Calculations on the (107) surface of NiPd2Pt2 [I4/mmm] with r2SCAN yield a specific surface energy of 1.79 J m⁻².
Calculations on Cu3Ga2IrO6 [C2/m] with HSE06 yield a calculated smallest direct gap of 2.51 eV.
Calculations on FePd [C2/m] with r2SCAN yield a formation energy from the elements of -0.08 eV atom⁻¹.
Calculations on Bi2CuO4 [P4/ncc] with r2SCAN+U yield a maximum local magnetic moment of 0.65 Bohr magnetons, a μ_0M_s of 0.00 T and an E(lowest non-FM order) − E(FM) of -8 meV per magnetic atom. Measurements on Bi2CuO4 (P4/ncc) find an ordered moment of 0.93 μB (for Cu, 1.5 K, neutron powder diffraction).
With r2SCAN, we obtain for Zr3ZnO [Cmcm] a volume of 16.9 Å^3/atom.
Calculations on TiFeSb [Pnma] with r2SCAN yield a calculated electronic band gap of 0.00 eV.
Calculations on the (011) surface of Sc3Hf2Sn3 [Pnma] with r2SCAN yield an adsorption energy of intact CH4 (r²SCAN) of -0.27 eV.
Calculations on SrIn2Se2S2 [Cccm] with HSEsol yield a calculated electronic band gap of 2.90 eV.
With the study of a defect (r2SCAN+rVV10, against HSE06's band edges), we obtain for the H_{i} defect in SrCu2SiSe4 [I-42m] a ΔE_f of the defect at midgap under optimal growth conditions for its formation of 1.21 eV.
Calculations on Li2MnTiO4 [P4122] with r2SCAN+U yield a maximum local magnetic moment of 4.14 Bohr magnetons, a μ_0M_s of 0.00 T and an E(lowest non-FM order) − E(FM) of -37.6 meV per magnetic atom.
Calculations on SrBiO2Cl [I4mm] with r2SCAN+rVV10 yield a magnetization M of 0.00 μB/atom.
With r2SCAN, we obtain for the (10-13) surface of YCuSb [P-6m2] a specific surface energy of 1.18 J m⁻².
With HSE06, we obtain for ScVO3 [R-3] a calculated smallest direct gap of 2.78 eV.
Calculations on Ag4FeIr3(SO4)8 [C2/m] with r2SCAN (remark: the magnetic order is undecided) yield a magnetization M of 0.10 μB/atom.
Calculations on NaAg3Bi3AuCr16O56 [I4] with r2SCAN yield a volume of 14.8 Å^3/atom.
Calculations on MnAs2O6 [P-31m] with HSE06 yield a calculated smallest direct gap of 3.76 eV.